Calculated properties

According to HSE06@PBE, SnAsSe$_{3}$ (space group No. 148) has a calculated direct gap E$_{g}$,dir of 0.830 eV.
At the GGA-PBE level, the (11$\bar{2}$0) facet of AlNb$_{2}$ (space group No. 194) (9.3 Å film) shows a calculated bandgap energy of 0.0 eV. Measurements on bulk AlNb2 (phase not stated) find a band gap of 0 eV (metallic, no gap).
At the GGA-PBE level, NaH$_{4}$PO$_{5}$ (space group No. 11) (remark: doubtful) shows a hole effective mass m$_{h}$* harmonically averaged over directions of 7.944 m₀.
At the GGA-PBEsol level, a neutral N vacancy (site 1 of 3) in Sc3Al2N5 (space group C2/m) (30-atom cell) shows an average outward relaxation of the first-neighbor shell around the defect of 0.074 Å and a maximum atomic displacement in the host lattice of 0.119 Å.
At the GGA-PBE level, TiNb2MnP2 (space group Pmn21) shows a calculated bandgap energy of 0.0 eV.
According to PET-OMAD-S (machine-learned potential), As substituting for Bi in BaMg2Bi2 (space group P-3m1) (1 in 12) has a ΔE$_{sub}$ of -0.6 eV.
According to GGA-PBE, the (11$\bar{2}$0) facet of CaAl$_{2}$Ge$_{2}$ (space group No. 164) (6.3 Å film) has a density of states N(E) averaged over approximately E$_{F}$ ± 0.2 eV of 0.275 states/eV per atom.
According to PBE+D3(BJ), an ultrathin sheet of LaBiO$_{2}$I$_{2}$ (space group No. 99) (1 layer) has a formation enthalpy of -2.0 eV atom⁻¹.
According to GGA-PBEsol, the (0 1 0) facet of TiGeO$_{4}$ (space group No. 65) (6.4 Å film) has an average distance from each atom to its closest neighbor of 1.841 Å, a film thickness (nucleus to nucleus) of 5.967 Å and a shortest nearest-neighbor distance of 1.791 Å.
According to LAK, neutral K$_\text{i}$ in KNaTe (space group No. 62) (24-atom cell, from the pure elements) (remark: doubtful: it includes the strain energy of another functional's geometry) has a formation enthalpy of 2.4 eV.
According to GGA-PBEsol, the (11$\bar{2}$0) facet of ordered GaP$_{0.6}$As$_{0.4}$ (space group No. 160) (3.9 Å film) has a specific surface energy of 0.6 J m-2.
At the DFT-LDA level, WAl5 (space group P6322) shows a density of states N(E) averaged over approximately E$_{F}$ ± 0.4 eV of 0.179 states/eV per atom.
At the GGA-PBE level, a neutral C-site vacancy (next to 1 Ga and 3 V) in VGaC2 (space group R3m) (28-atom cell, chemical potentials of the pure elements) shows a formation enthalpy of 1.4 eV.
According to GGA-PBEsol, the (1 0 0) facet of Hf$_{3}$Ge$_{2}$ (space group No. 127) (10.7 Å film) has an average distance from each atom to its closest neighbor of 2.688 Å, a film thickness (nucleus to nucleus) of 9.229 Å and a shortest nearest-neighbor distance of 2.599 Å.
At the DFT-LDA level, ordered In$_{0.2}$Al$_{0.2}$Ga$_{0.6}$Sb (space group No. 6) shows a mixing enthalpy with respect to R3m InGa$_{4}$Sb$_{5}$ and R3m InAl$_{4}$Sb$_{5}$ of 2.004 meV per atom.
At the PBE+D3(BJ) level, an ultrathin sheet of 6H-PbI$_{2}$ (space group No. 156) (1 layer) shows a cleavage energy of 0.2 J m-2.
According to HSE06@PBE, InAl2Sb3 (space group P3m1) has a calculated direct gap E$_{g}$,dir of 1.269 eV.
At the SevenNet-l3i5 (machine-learned potential) level, the (0 0 1) facet of marcasite FeTe$_{2}$ (3.9 Å film) shows a specific surface energy of 0.5 J m-2.
According to GGA-PBEsol, SrTi$_{2}$B$_{2}$O$_{7}$ (space group No. 155) has a mean atomic volume of 16 Å3/atom.
According to HSE06 hybrid DFT, Pb$_\text{Li}$ in LiOH (space group No. 129) (under -1% of biaxial strain in the (001) plane, 1 in 8) has a calculated maximum bandgap in the neighbourhood of the Fermi energy of 1.251 eV, a calculated HOMO-LUMO energy gap ΔE$_{HL}$ of 0.872 eV, a total spin magnetic moment of the cell of 0.996 μ_B and a maximum atom-resolved spin moment of 0.397 μ_B.
According to r2SCAN meta-GGA, TiHfCN (space group R3m) (remark: doubtful) has a density of states N(E) averaged over approximately E$_{F}$ ± 0.4 eV of 0.220 states/eV per atom.
At the r2SCAN meta-GGA level, TaNb3AsP3 (space group Cm) shows a mean atomic volume of 16 Å3/atom.
At the GGA-PBE level, ZnO (space group No. 216) shows a mean atomic volume of 12 Å3/atom. When ZnO (P63mc) is measured, the volume is 11.90 Å³/atom (298 K, diffraction).
At the PW91 level, beta-SbO2 (space group C2/c) shows a calculated direct gap E$_{g}$,dir of 2.247 eV. As measured, SbO2 (Pna21) has a band gap of 3.26 eV (powder, UV-vis absorption at room temperature).